First-principles data

Compound; Symmetry; Case; Theory; Remark; Result; observed
monoclinic Lu2Si2O7; #12; +2.25% shear strain between [001] and [010]; PBEsol; -; calculated band gap 4.64 eV; unstrained Lu2Si2O7 (C2/m): optical gap = 7.15 eV (10 K, exciton peak in synchrotron VUV luminescence excitation)
monoclinic MoMn2; #12; -; r²SCAN; doubtful; volume per atom 14.2 A^3/atom; -
cubic NbAlPb2O6; #225; +2.4% uniaxial strain along [110], other dimensions held; optB88-vdW; doubtful; m_e* 0.59 m_e; -
monoclinic MoLi2Ag2O4; #12; on the lattice of Na2Li2MoO4; PBEsol; -; net magnetic moment μ 0.07 μ_B/atom; -
tetragonal ZnY3N; #123; -; r²SCAN; -; heat of formation -0.86 eV/atom; -
FePt; Pmma; -; r²SCAN; -; calculated band gap 0.00 eV; FePt (P4/mmm): band gap = 0 eV (metallic, no gap)
Au8Zn2In; C2/m; -; MACE-MPA-0 (machine-learned potential); -; volume per atom 17.9 A^3/atom; -
tetragonal GaHg2LiSe4; #82; -; WC; without LO-TO splitting; highest phonon wavenumber at q = 0 (without LO–TO splitting) 381 cm⁻¹; -
La2PdPtIn2N2; P21/m; -; PET-OMat-S (machine-learned potential); -; "G_VRH 21.03 GPa; polycrystalline Young's modulus (Hill) 57.74 GPa; ν_H 0.373; aggregate compressional wave velocity V_P 3.461 km s⁻¹; shear sound speed (polycrystalline) 1.558 km s⁻¹; θ_D from the mean sound velocity 192.6 K"; -
HfZr; P-6m2; +2% biaxial strain in the (0001) plane; r²SCAN; -; "a 3.283 Å; unit-cell edge length c 5.032 Å; crystal density 9.534 g/cc; mean NN distance 3.150 Å; shortest Zr–X distance (X in the first shell) 3.150 Å; distance from zirconium to the furthest atom in its first coordination sphere 3.283 Å"; -
hexagonal Zn3Ru2Y; #191; -; r²SCAN; -; near-Fermi-level density of states (DOS, window half-width ≈ 0.2 eV) 0.693 states/eV per atom; -
orthorhombic Li4CaP2; #65; -; PET-MAD-S 1.6 (machine-learned potential); -; lowest zone-centre optic mode frequency (negative when imaginary) 130.2 cm⁻¹; -
trigonal InAlIr2; #164; -; LDA; doubtful: it includes the strain energy of another functional's geometry; heat of formation -0.46 eV/atom; -
hexagonal AlGaSe2; #187; -; rev-vdW-DF2; -; calculated band gap 1.05 eV; -
Cr5Fe; Cmmm; -; LDA; -; net magnetic moment μ 0.35 μ_B/atom; -
orthorhombic Li2GeO3; #36; -; HSE06@PBE; -; calculated band gap 5.56 eV; optical gap = 6.0 eV